Q: What does PBE+D3(BJ) give for hexagonal WSSe (space group P$\bar{6}$m2, hexagonal) (under 4.5 GPa) (remark: without LO-TO splitting)?
A: The top zone-centre optical mode is 441 cm^-1.
In the lab, WSSe (P3m1) shows a highest zone-centre phonon of 422 cm⁻¹ (film, 1 layer, 10 K, Raman).

Q: What does PBE+D3(BJ) give for trigonal ordered SnS$_{1.5}$Se$_{0.5}$ (space group P3m1, trigonal) (remark: without LO-TO splitting)?
A: The top zone-centre optical mode is 339 cm^-1.

Q: What does GFN1-xTB (tight binding) give for Pb2SeTe (space group R-3m) (remark: without LO-TO splitting)?
A: The top zone-centre optical mode is 168 cm^-1.

Task: estimate the MACE-MPA-0 (machine-learned potential) result for hexagonal Y$_{2}$MnCoO$_{6}$ (space group P$\bar{6}$m2, hexagonal) (remark: not the ground state; without LO-TO splitting).
Answer: top zone-centre optical mode 732 cm^-1
Measurements on Y2MnCoO6 (P21/c) find a highest zone-centre phonon of 634 cm⁻¹ (polycrystal, 10 K, Raman).

Task: estimate the PET-MAD-S 1.6 (machine-learned potential) result for CdSiAs2 (space group R3m) (remark: without LO-TO splitting).
Answer: top zone-centre optical mode 434 cm^-1

Q: What does PET-OMat-S (machine-learned potential) give for Ru2IrNi (space group Pmm2) (remark: without LO-TO splitting)?
A: The top zone-centre optical mode is 244 cm^-1.

Q: What does PET-OMAD-S (machine-learned potential) give for tetragonal ordered Al$_{0.5}$Ga$_{0.5}$P (space group P$\bar{4}$m2, tetragonal) (remark: without LO-TO splitting)?
A: The top zone-centre optical mode is 426 cm^-1.

Task: estimate the SevenNet-l3i5 (machine-learned potential) result for rhombohedral KHTa$_{2}$O$_{6}$ (space group R3, rhombohedral) (remark: without LO-TO splitting).
Answer: top zone-centre optical mode 1191 cm^-1

Q: What does PET-OMat-S+D3(BJ) (machine-learned potential) give for trigonal CdZnSSe (space group P3m1, trigonal) (remark: without LO-TO splitting)?
A: The top zone-centre optical mode is 297 cm^-1.

Task: estimate the PET-OMAD-S (machine-learned potential) result for orthorhombic TlBiBr$_{4}$ (space group Cmmm, orthorhombic) (remark: without LO-TO splitting).
Answer: top zone-centre optical mode 154 cm^-1

Task: estimate the DFT (PBEsol) result for marcasite-type OsP2 (space group Pnnm) (+1% uniaxial strain along [100]) (remark: without LO-TO splitting).
Answer: top zone-centre optical mode 534 cm^-1

Task: estimate the DFT (PBE) result for Al2AsSb (space group P-4m2) (remark: without LO-TO splitting).
Answer: top zone-centre optical mode 349 cm^-1

Q: What does DFT (PBE) give for cubic BaZrO3 (space group Pm-3m) (remark: without LO-TO splitting)?
A: The top zone-centre optical mode is 472 cm^-1.
In experiments on it, the highest zone-centre phonon is 516 cm⁻¹ (cubic perovskite, single crystal, infrared reflectivity with Kramers-Kronig analysis).

Task: estimate the DFT (PBEsol) result for GaSb (-1.6% [001] uniaxial strain) (remark: without LO-TO splitting).
Answer: top zone-centre optical mode 225 cm^-1
In the lab, unstrained GaSb (zinc blende, F-43m) shows a highest zone-centre phonon of 225.6 cm⁻¹ (Raman scattering).

Q: What does rev-vdW-DF2 give for rhombohedral SrMgI$_{4}$ (space group R$\bar{3}$m, rhombohedral) (remark: without LO-TO splitting)?
A: The top zone-centre optical mode is 282 cm^-1.

Q: What does MACE-MPA-0 (machine-learned potential) give for orthorhombic NbVN$_{2}$ (space group Pmma, orthorhombic) (remark: without LO-TO splitting)?
A: The top zone-centre optical mode is 662 cm^-1.

Q: What does PET-OMat-S (machine-learned potential) give for orthorhombic PdNi$_{6}$ (space group Immm, orthorhombic) (remark: without LO-TO splitting)?
A: The top zone-centre optical mode is 270 cm^-1.

Task: estimate the MACE-MPA-0 (machine-learned potential) result for orthorhombic Ti$_{3}$NiPd$_{2}$Ge$_{3}$ (space group Amm2, orthorhombic) (remark: without LO-TO splitting).
Answer: top zone-centre optical mode 255 cm^-1

Task: estimate the MACE-MPA-0 (machine-learned potential) result for SnGe3Si2N8 (space group Pm) (remark: without LO-TO splitting).
Answer: top zone-centre optical mode 912 cm^-1

Q: What does PET-OMat-S (machine-learned potential) give for rhombohedral InBPSb (space group R3m, rhombohedral) (remark: without LO-TO splitting)?
A: The top zone-centre optical mode is 662 cm^-1.

Task: estimate the PET-OMat-S (machine-learned potential) result for trigonal Ag$_{2}$CuSn (space group P3m1, trigonal) (remark: without LO-TO splitting).
Answer: top zone-centre optical mode 180 cm^-1

Q: What does DFT (PBEsol) give for orthorhombic ordered AlP$_{0.75}$As$_{0.25}$ (space group Amm2, orthorhombic) (+1.2% [010] uniaxial strain) (remark: without LO-TO splitting)?
A: The top zone-centre optical mode is 423 cm^-1.

Task: estimate the SevenNet-0 (machine-learned potential) result for tetragonal NaLaRu$_{2}$O$_{6}$ (space group I$\bar{4}$2m, tetragonal) (remark: without LO-TO splitting).
Answer: top zone-centre optical mode 552 cm^-1

Q: What does DFT (PBEsol) give for tetragonal Rb$_{2}$KVO$_{8}$ (space group I$\bar{4}$2m, tetragonal) (remark: without LO-TO splitting)?
A: The top zone-centre optical mode is 958 cm^-1.

Q: What does MACE-MPA-0 (machine-learned potential) give for trigonal Fe$_{3}$Co$_{2}$Mn (space group P$\bar{3}$m1, trigonal) (remark: without LO-TO splitting)?
A: The top zone-centre optical mode is 255 cm^-1.

Q: What does DFT (PBEsol) give for zinc-blende ZnSe (space group F-43m) (-2.25% biaxial strain in the (110) plane, other dimensions held) (remark: without LO-TO splitting)?
A: The top zone-centre optical mode is 227 cm^-1.
When unstrained ZnSe (zinc blende, F-43m) is measured, the highest zone-centre phonon is 205 cm⁻¹ (powder, 300 K, Raman scattering).

Task: estimate the PET-OMAD-S (machine-learned potential) result for orthorhombic CdPbAs$_{2}$ (space group Aem2, orthorhombic) (remark: without LO-TO splitting).
Answer: top zone-centre optical mode 207 cm^-1

Task: estimate the PET-OMat-S (machine-learned potential) result for MgCd (space group Pm-3m) (remark: without LO-TO splitting).
Answer: top zone-centre optical mode 173 cm^-1

Task: estimate the DFT (PBE) result for orthorhombic-II HfO$_{2}$ (ε$_{biax}$ = +2% in the (010) plane) (remark: without LO-TO splitting).
Answer: top zone-centre optical mode 659 cm^-1
In the lab, unstrained HfO2 (monoclinic, P21/c) shows a highest zone-centre phonon of 774 cm⁻¹ (highest Raman-active mode, Raman spectroscopy).

Task: estimate the PBE+D3(BJ) result for tetragonal ordered ZnSe$_{0.5}$S$_{0.5}$ (space group P$\bar{4}$m2, tetragonal) (ε$_{biax}$ = +1% in the (001) plane) (remark: without LO-TO splitting).
Answer: top zone-centre optical mode 287 cm^-1

Q: What does DFT (PBEsol) give for Al5InP6 (space group P31m) (remark: without LO-TO splitting)?
A: The top zone-centre optical mode is 444 cm^-1.

Q: What does PBE+D3(BJ) give for InGaS2 (space group R3m) (remark: without LO-TO splitting)?
A: The top zone-centre optical mode is 323 cm^-1.